crystal & symmetry & system & expt. & functional & remark & result \\
\hline
Ga$_{3}$PAs$_{2}$ & Pm & neutral As vacancy (site 4 of 4), cell size N$_{atoms}$ = 24 & - & HSE06 & - & calculated widest gap near the Fermi level 0.311 eV; calculated gap between filled and empty levels 0.000 eV \\
SrZn2F6 & P-31m & neutral Zn vacancy, 27-atom cell & - & LDA & - & calculated widest gap near the Fermi level 5.407 eV; calculated gap between filled and empty levels 0.000 eV \\
NiMnAc$_{2}$O$_{6}$ & C2/m & Pb incorporated on the Mn sublattice, substitution level 1/4 & - & DD-RSH-CAM & - & calculated widest gap near the Fermi level 2.473 eV; calculated gap between filled and empty levels 2.473 eV; net spin moment of the cell 17 μB; largest spin moment on one atom 3.137 μB \\
thiogallate-type cadmium aluminum selenide & - & Ga incorporated on the Al sublattice (site 1 of 2), substitution level 1/10 & undoped CdAl2Se4 (I-4): band gap = 3.08 eV (13 K, optical energy gap) & r2SCAN & - & calculated widest gap near the Fermi level 2.594 eV; calculated gap between filled and empty levels 2.594 eV \\
FrRb2Ag3As2 & R-3m & - & - & r²SCAN+D3(BJ) & - & calculated widest gap near the Fermi level 1.479 eV; calculated gap between filled and empty levels 1.479 eV \\
hexagonal perovskite barium nickel trioxide & - & As incorporated on the Ni sublattice, substitution level 1/6 & - & DD-r²SCANH & doubtful: the run may have ended in a false, metastable or unconverged electronic or spin state & calculated widest gap near the Fermi level 2.095 eV; calculated gap between filled and empty levels 0.000 eV \\
Ga7AlP8 & Pm & neutral Ga vacancy (site 1 of 5), 32-atom cell & - & PBEsol & - & calculated widest gap near the Fermi level 1.177 eV; calculated gap between filled and empty levels 0.000 eV \\
barium hydride nitride & R3m & - & - & B3LYP & - & calculated widest gap near the Fermi level 2.785 eV; calculated gap between filled and empty levels 2.785 eV \\
TaLaBa$_{2}$O$_{6}$ & R$\bar{3}$ & Sb incorporated on the Ta sublattice, substitution level 1/4 & - & PBE0 & - & calculated widest gap near the Fermi level 6.003 eV; calculated gap between filled and empty levels 6.003 eV \\
In2GaPAs2 & P3m1 & Al substituting for In (site 3 of 4), 1 in 12 & - & r²SCAN50 & - & calculated widest gap near the Fermi level 2.900 eV; calculated gap between filled and empty levels 2.900 eV \\
calcium difluoride & Pnma & Ba incorporated on the Ca sublattice, 6.25% Ba-doped & undoped CaF2 (Fm-3m): band gap = 12.6 eV & GW (G₀W₀@r²SCAN) & - & calculated widest gap near the Fermi level 10.94 eV; calculated gap between filled and empty levels 10.94 eV \\
double perovskite barium lutetium tantalate & - & W incorporated on the Ta sublattice, substitution level 1/4 & - & PBEsol & - & calculated widest gap near the Fermi level 2.849 eV; calculated gap between filled and empty levels 0.000 eV \\